formula  symmetry  case  method  remark  result  experiment
rocksalt strontium sulfide  -  -  r2SCAN0  -  highest vibrational frequency at Γ including longitudinal-transverse optical splitting 295 cm⁻¹; longitudinal-optical (LO) phonon frequency at the Brillouin zone center 295 cm⁻¹  zone-centre LO phonon 284 cm⁻¹ (NaCl type)
tetragonal YLF  -  -  r2SCAN  -  compressional wave velocity v_p 5.75 km s⁻¹; transverse elastic wave velocity 2.90 km s⁻¹; Debye temp. 420 K  -
Ba3Zr2S7  P42/mnm  -  PBEsol  -  unit-cell parameter a 7.055 Å; c lattice constant 25.040 Å  a = 7.071, c = 25.418 Å (n=2 Ruddlesden-Popper, tetragonal, single crystal, 100 K, single-crystal X-ray diffraction)
Fe2Mo3O8  P63mc  -  revTPSS  -  ΔE_f -1.62 eV per atom  -
hexagonal YAlO3  P63/mmc  on the r2SCAN structure  HSE06 with spin-orbit coupling  -  calculated smallest direct band-gap energy E_g,dir 5.70 eV  -
iron trigallide  P4_2/mnm  -  r2SCAN-L  -  calculated smallest direct band-gap energy E_g,dir 0.80 eV  -
CsLu7S11  Cmce  geometry: r2SCAN-rVV10  CAM-B3LYP  -  calculated band-gap energy 5.56 eV  -
hauerite (MnS2)  Pa-3  -  LDA  -  ΔE_f -0.63 eV per atom  formation enthalpy -223.8 kJ/mol (hauerite, 298 K)
RuO2  Pa-3  -  PBEsol  -  bulk modulus B 314 GPa  bulk modulus 399 GPa (cubic Pa-3)
BaCuTeF  P4/nmm  single point on the r2SCAN geometry  CAM-B3LYP  -  calculated band-gap energy 4.54 eV  band gap 2.3 eV
Heusler Ni2TaAl  -  -  RPBE  -  unit-cell parameter a 6.028 Å  a = 5.949 Å (Cu2MnAl type)
tetragonal barium peroxide  -  -  HSEsol  -  static ε_r 14.0  static permittivity 10.7 (298 K, at 2 MHz)
BiTaO4  Pnna  -  HSEsol  -  unit-cell parameter a 5.604 Å; b-axis lattice constant 11.702 Å; c lattice constant 4.942 Å  a = 5.638, b = 11.773, c = 4.961 Å (diffraction, on the paper's own axes)
hexagonal InGaO3  P63/mmc  -  optB88-vdW  -  volume 11.9 Å³ per atom  volume 11.42 Å³/atom (diffraction)
A-type Pr2O3  P-3m1  -  r2SCAN  -  unit-cell parameter a 3.890 Å; c lattice constant 6.074 Å  a = 3.86, c = 6.01 Å (D5_2 type)
M-type hexaferrite SrFe12O19  -  -  HSEsol  -  calculated smallest direct band-gap energy E_g,dir 2.94 eV  smallest direct gap 1.7 eV
trippkeite (copper(II) metaarsenite)  -  -  MS2  -  unit-cell parameter a 8.749 Å; c lattice constant 5.515 Å  a = 8.59, c = 5.57 Å (trippkeite, single crystal, X-ray diffraction)
potassium cyanide  Pmmn  -  rVV10  in the model cell's axes, which needn't be the real crystal's  stiffness matrix element C11 30.9 GPa; stiffness matrix element C12 3.5 GPa; stiffness matrix element C13 24.8 GPa; stiffness matrix element C33 46.1 GPa; stiffness matrix element C44 2.4 GPa; stiffness matrix element C66 3.8 GPa  -
spinel zinc thiochromite  Fd-3m  -  BEEF-vdW  without LO-TO splitting  highest optical phonon frequency at Γ 361 cm⁻¹  -
HfRh  Pm-3m  -  r2SCAN+D4  -  ΔE_f -0.85 eV per atom  formation enthalpy -191.6 kJ/mol (experimental value quoted from Topor and Kleppa)
hexavanadium tridecaoxide  C2/m  -  revPBE  -  unit-cell parameter a 11.975 Å; b-axis lattice constant 3.693 Å; c lattice constant 10.427 Å; lattice angle β 100.67 deg  a = 11.922, b = 3.68, c = 10.138 Å (on the paper's own axes)
double perovskite Ba2EuSbO6  -  -  HSEsol  -  unit-cell parameter a 8.423 Å  a = 8.489 Å
Ba2Cu3O4Cl2  I4/mmm  -  revPBE  -  volume 21.0 Å³ per atom  volume 19.10 Å³/atom (diffraction)
NaSb  P21/c  -  BEEF-vdW  -  volume 30.9 Å³ per atom  volume 29.80 Å³/atom (diffraction)
cubic mercury telluride  F-43m  -  r2SCAN+D3  -  stiffness matrix element C33 52.4 GPa; stiffness matrix element C44 20.4 GPa; stiffness matrix element C66 20.4 GPa  C44 21.16 GPa (single crystal, 290 K, ultrasonic)
L12 FeNi3  Pm-3m  -  MS2  -  volume 10.7 Å³ per atom  volume 11.14 Å³/atom (diffraction)
Bi12GeO20  I23  on the r2SCAN structure  PBE0  -  calculated smallest direct band-gap energy E_g,dir 4.67 eV  -
La3Se4  I-43d  -  PBE  -  compressional wave velocity v_p 3.88 km s⁻¹; transverse elastic wave velocity 1.94 km s⁻¹; Debye temp. 216 K  Debye temperature 201 K (calorimetric, low-temperature heat capacity)
Tl4CdI6  P4/mnc  -  HSE06+D3  -  calculated band-gap energy 2.52 eV  band gap 2.8 eV (direct)
alpha-scandium  -  -  MS2  -  volume 24.8 Å³ per atom  volume 24.97 Å³/atom (diffraction)
CuMnO2  C2/m  -  PBEsol  -  volume 11.1 Å³ per atom  volume 11.38 Å³/atom (diffraction)
rhombohedral perovskite praseodymium aluminate  -  -  HSEsol  -  shear modulus of a randomly oriented polycrystal 126 GPa; polycrystalline Young's modulus E 317 GPa; isotropic Poisson ratio ν 0.254; stiffness matrix element C11 380 GPa; stiffness matrix element C12 149 GPa; stiffness matrix element C13 108 GPa  -